Calculated properties

Cs2SICl3Br2 (Fmm2) by LDA -> computed smallest direct gap 1.187 eV
NbSc2LiO6 (R3), (0001) plane strained biaxially by +4.5%, remaining dimensions unchanged by vdW-DF2 -> computed smallest direct gap 3.779 eV
InSc2N3 (Immm), under uniaxial strain of +2% in the [100] direction by HSE06 -> computed smallest direct gap 2.864 eV
chalcopyrite CuBSe2, biaxially strained by +1% in the (001) plane by r2SCAN -> computed smallest direct gap 1.641 eV
HgNa2SiS4 (I-42m) by SCAN -> computed smallest direct gap 2.014 eV
SnHfO4 (P21/m) by mBJ -> computed smallest direct gap 4.479 eV
MgKRbH4 (I4mm), at 10 GPa by PBEsol -> computed smallest direct gap 3.608 eV
RhKS2 (P-3m1) by B1WC -> computed smallest direct gap 2.385 eV
Pb3Sn2SeTe4 (I4mm), at 3 GPa by HSE06 -> computed smallest direct gap 0.229 eV
SnCdCl6 (R-3) by HSE06 -> computed smallest direct gap 3.292 eV
InSe (C2/m), +0.75% biaxial strain in the (100) plane by HSE06+D3 -> computed smallest direct gap 2.159 eV [expt.: unstrained InSe (layered): smallest direct gap = 1.42 eV (optical)]
B3As2Sb (P3m1) by evGW0@r2SCAN -> computed smallest direct gap 2.428 eV
AlGa5As2Sb4 (P3m1) by r2SCANh -> computed smallest direct gap 0.424 eV
SnZrBa2O6 (Fm-3m) by LDA -> computed smallest direct gap 3.924 eV [expt.: BaZr0.5Sn0.5O3 (alloy, Pm-3m): band gap = 4.2 eV (UV-vis diffuse reflectance at room temperature)]
Ga5N2P2As (Imm2) by HSE06 -> computed smallest direct gap 1.334 eV
TaInSr2O6 (C2/m) by DD-r2SCANH+SOC -> computed smallest direct gap 6.798 eV [expt.: TaInSr2O6 (P21/c): band gap = 3.84 eV (powder, diffuse reflectance)]
CdMgS2 (P3m1) by AM05 -> computed smallest direct gap 1.966 eV
TeAsCl (P63mc), under uniaxial strain of +1.2% in the [1-100] direction by LDA -> computed smallest direct gap 1.166 eV
Cs4Ca2Te3S (Cm), +4.5% shear strain between [001] and [010] by PBEsol -> computed smallest direct gap 2.521 eV
CaKI2Br (P1), biaxially strained by +3% in the (001) plane by r2SCAN -> computed smallest direct gap 4.610 eV
Zn4MgS3Se2 (R3m), lattice fixed to that of CdZn4S3Se2 by Hartree-Fock -> computed smallest direct gap 9.165 eV
Ga2SeTe2 (Imm2), at 4 GPa by WC -> computed smallest direct gap 0.904 eV [expt.: Ga2SeTe2 (defect zincblende, vacancies without long-range order, F-43m) at ambient pressure: band gap = 1.27 eV (optical transmission and reflectance)]
RbAuH2I4 (I222), on the lattice of RbAgH2I4 by optB88-vdW -> computed smallest direct gap 2.171 eV
Al2GaP2Sb (I-4m2), biaxially strained by +3% in the (001) plane by DD-r2SCANH -> computed smallest direct gap 1.638 eV